First-principles data

HSE06 hybrid DFT predicts that GaInAsSb (Pmm2) (under uniaxial strain of -1.5% in the [100] direction) has a calculated smallest direct gap of 0.225 eV. PET-OMAD-S (machine-learned potential) gives Pb3Au6Nb2Ta (Cmmm) a shear modulus (Hill average) of 25.90 GPa, a Young's modulus (Hill average) of 72.07 GPa, a Poisson's ratio (Hill average) of 0.391, a longitudinal speed of sound in a polycrystal of 3.088 km/s, a transverse speed of sound in a polycrystal of 1.306 km/s and an elastic Debye temperature of 162.6 K. HISS gives MnSnBa2O6 (Fm-3m) (remark: not the ground state) a magnetic moment of 0.30 μB/atom. HSE06 hybrid DFT predicts that fct PtCo (under uniaxial strain of -1.2% in the [110] direction) has a calculated band gap of 0.00 eV. As measured, unstrained PtCo (phase not stated) has a band gap of 0 eV (metallic, no gap). HSE12s predicts that Mo2TiNb (Imm2) has a density of states within about 0.2 eV of the Fermi level of 0.650 states/eV per atom and a mean Fermi velocity of 4.830 10⁵ m/s. SevenNet-0 (machine-learned potential) gives Ba5Sb2OTe (P4/mmm) a volume of 39.4 Å³/atom. r2SCAN meta-GGA gives AlNi7 (I4/mmm) ((100) plane strained biaxially by +1.5%, remaining dimensions unchanged) a magnetic moment of 0.49 μB/atom. rigid-ion Morse (force field) gives TiSiO4 (F-43m) a shear modulus (Hill average) of 34.39 GPa, a Young's modulus (Hill average) of 93.32 GPa, an elastic constant C11 of 132.7 GPa, an elastic constant C12 of 96.51 GPa, an elastic constant C44 of 52.79 GPa and a Poisson's ratio (Hill average) of 0.357. r2SCAN meta-GGA predicts that BiInS2 (P2/c) has a density of 6.246 g/cm³, a mean distance to the nearest neighbour of 2.641 Å, a lattice constant a of 8.710 Å, a lattice constant b of 3.738 Å, a lattice constant c of 6.539 Å and a β of the conventional cell of 104.3 °. r2SCAN meta-GGA gives PbCl2 (P21/m) (biaxial ε∥ = +1%, (100) plane) a calculated band gap of 3.85 eV. When PbCl2 (Pnma) is measured, the band gap is 4.86 eV (probably a direct gap, at an unstated temperature, from optical spectra, on microcrystals embedded in NaCl). HSE06 hybrid DFT gives GaRuAl (Cmcm) a formation energy of -0.69 eV/atom. DFT (PBEsol) predicts that CoRuY4 (I422) has a volume of 22.9 Å³/atom.